Computed values

- tetragonal tungsten silicide [I4/mmm, no. 139], (100) in-plane biaxial strain of -0.75%: LDA+SOC density of states within about 0.2 eV of the Fermi level 0.090 states/eV per atom
- Hf₂CS MAX phase: r²SCAN+rVV10 density of states within about 0.2 eV of the Fermi level 0.151 states/eV per atom
- Cu₃Co [Cmmm, no. 65], (001) in-plane biaxial strain of +3%: MS2 (remark: doubtful: the average over energy may be far from the value at the Fermi level itself, and can even change the other way) density of states within about 0.2 eV of the Fermi level 0.374 states/eV per atom, spin polarisation near the Fermi level -15.21 %
- CaF2-type platinum dialuminide: PBEsol+SOC density of states within about 0.2 eV of the Fermi level 0.394 states/eV per atom, mean Fermi velocity 9.402 10⁵ m/s
- WReSe4, sheet: r2SCAN meta-GGA density of states within about 0.2 eV of the Fermi level 0.355 states/eV per atom
- FeCuSbAs [P3m1]: DFT (PBEsol) density of states within about 0.2 eV of the Fermi level 0.677 states/eV per atom, mean Fermi velocity 3.552 10⁵ m/s
- NiNbSi [F-43m, no. 216], pressurized to 4.5 GPa: revTPSS density of states within about 0.2 eV of the Fermi level 0.850 states/eV per atom, mean Fermi velocity 3.355 10⁵ m/s
- elemental tin (Sn) [R-3, no. 148]: DFT (PBEsol) density of states within about 0.2 eV of the Fermi level 0.201 states/eV per atom
- MoNbS₄ [P-6m2, no. 187]: rev-vdW-DF2 density of states within about 0.2 eV of the Fermi level 0.437 states/eV per atom
- VWC₂ [Pmm2, no. 25], (100) in-plane biaxial strain of -1.5%: vdW-DF-C09 density of states within about 0.2 eV of the Fermi level 0.693 states/eV per atom, mean Fermi velocity 3.196 10⁵ m/s, energy relative to the unstrained cell 9.661 meV/atom, mean in-plane stress, positive in tension -11.29 GPa
- Sb [Pm-3m], at 1.5 GPa: DFT-LDA density of states within about 0.2 eV of the Fermi level 0.478 states/eV per atom, mean Fermi velocity 15.92 10⁵ m/s
- indium monobismuthide (InBi) [P6₃/mmc, no. 194]: DFT (PBE) (remark: doubtful) density of states within about 0.2 eV of the Fermi level 0.610 states/eV per atom
- PdCo₂Fe [P4mm, no. 99], (110) in-plane biaxial strain of +1.2%: PW91 density of states within about 0.2 eV of the Fermi level 0.849 states/eV per atom, mean Fermi velocity 3.408 10⁵ m/s, spin polarisation near the Fermi level -63.27 %, largest spin moment on one atom 2.855 μB
- TiNiSi4 [R-3m], -1.5% uniaxial strain along [1-100]: DFT (PBEsol) density of states within about 0.2 eV of the Fermi level 0.342 states/eV per atom, energy relative to the unstrained cell 1.626 meV/atom, uniaxial stress, positive in tension -2.310 GPa
- HfCrC₂ [R-3m, no. 166], at the lattice parameters of CrNbC₂: DFT-LDA density of states within about 0.2 eV of the Fermi level 0.680 states/eV per atom, mean Fermi velocity 2.358 10⁵ m/s, spin polarisation near the Fermi level 18.82 %, largest spin moment on one atom 0.448 μB
- NiCoV₆ [Pm-3, no. 200]: DFT (PBE) density of states within about 0.2 eV of the Fermi level 1.091 states/eV per atom
- Al₂Li [Fm-3m, no. 225], at the lattice parameters of AuAl₂: MS2 density of states within about 0.2 eV of the Fermi level 0.370 states/eV per atom, mean Fermi velocity 11.20 10⁵ m/s
- nickel monosilicide (NiSi) [Pmmn, no. 59]: TPSS density of states within about 0.2 eV of the Fermi level 0.272 states/eV per atom, mean Fermi velocity 5.949 10⁵ m/s
- Ir₂Si [P6₃/mmc, no. 194]: MS2 density of states within about 0.2 eV of the Fermi level 0.466 states/eV per atom
- tantalum(IV) selenide (TaSe₂) [P6₃/mmc, no. 194], at the lattice parameters of TaS₂: PBE+D3(BJ) density of states within about 0.2 eV of the Fermi level 0.641 states/eV per atom
- L10 PtNi: RPBE density of states within about 0.2 eV of the Fermi level 1.461 states/eV per atom, mean Fermi velocity 3.251 10⁵ m/s, spin polarisation near the Fermi level -63.53 %, largest spin moment on one atom 0.789 μB [observed: Ni0.5Pt0.5 (alloy, Fm-3m): ordered moment = 0.28 μB (for Ni, magnetic diffuse neutron scattering)]
- Pt₆SiGe₂ [P-6, no. 174]: DFT (PBEsol) density of states within about 0.2 eV of the Fermi level 0.215 states/eV per atom
- Ni₆FeMn [P4/mmm, no. 123]: DFT (PBEsol) density of states within about 0.2 eV of the Fermi level 0.763 states/eV per atom, spin polarisation near the Fermi level -33.39 %, largest spin moment on one atom 3.211 μB
- Pt₃Ru₅ [P-6m2, no. 187], (0001) in-plane biaxial strain of +2%: r2SCAN meta-GGA density of states within about 0.2 eV of the Fermi level 1.133 states/eV per atom, mean in-plane stress, positive in tension 9.817 GPa